Calculations on Sr2Bi2O4BrCl (space group Amm2) with DFT-PBEsol yield a m$_{h}$* (harmonic average over directions) of 2.681 m0.
Calculations on Hf$_{2}$ZrNb$_{2}$S$_{10}$ (space group Cm) with PBE+D3(BJ) yield a formation enthalpy of -1.45 eV atom⁻¹.
Calculations on the Ga$_{2}$NAs (11-20) surface (space group R3m) (5.4 Å thick film) with DFT-PBEsol yield a mean nearest-neighbor separation of 2.029 Å, a slab thickness between the outermost nuclei of 4.357 Å and a minimum distance between any two atoms of 1.867 Å.
With DFT-PBEsol, we obtain for a neutral Mg vacancy (site 6 of 6) in Mg2SSe (space group Cm) (36-atom cell) a calculated maximum gap around the Fermi energy of 1.489 eV and a calculated energy of the lowest unoccupied state relative to the highest occupied state of 1.489 eV.
With DFT-PBEsol, we obtain for a neutral Ga vacancy in In2GaAs3 (space group I-4m2) (30-atom cell, from the pure elements) (remark: doubtful: it includes the strain energy of another functional's geometry) a formation energy E$_{f}$ of 2.93 eV.
With optB88-vdW, we obtain for As substituting for S in a sheet of PtSSe (12.5% As) (remark: doubtful) a WF of 5.84 eV.
With DFT-PBEsol, we obtain for the (010) surface of PtNiGeSi (space group Pmc21) (11.8 Å film) an average DOS within approximately ±0.2 eV of the Fermi level of 0.483 states/eV per atom.
Calculations on a neutral P vacancy in GaAlPSb (space group R3m) (28-atom cell, from the pure elements) with DFT-PBE yield a formation energy E$_{f}$ of 2.50 eV.
Calculations on HfZrSiGeO8 (space group I-4) with DFT-r2SCAN (remark: doubtful: it includes the strain energy of another functional's geometry) yield a formation enthalpy of -3.14 eV atom⁻¹.
With AM05, we obtain for Al3GaN4 (space group P3m1) a calculated maximum gap around the Fermi energy of 3.075 eV and a calculated energy of the lowest unoccupied state relative to the highest occupied state of 3.075 eV. Experiment gives Al3GaN4 (alloy, P63mc) a band gap of 5.2 eV (film, doped, 295 K, photoluminescence).
With PET-OMat-S (machine-learned potential), we obtain for Fe3NiB2 (space group Fmm2) (remark: without LO-TO splitting) a highest Γ-point phonon frequency of 523 cm⁻¹.
Calculations on the ordered Hf$_{0.5}$Zr$_{0.5}$C (11-20) surface (space group P-6m2) (8.3 Å thick film) with PW91 (remark: doubtful: it includes the strain energy of another functional's geometry) yield a specific surface energy of 3.48 J/m^2.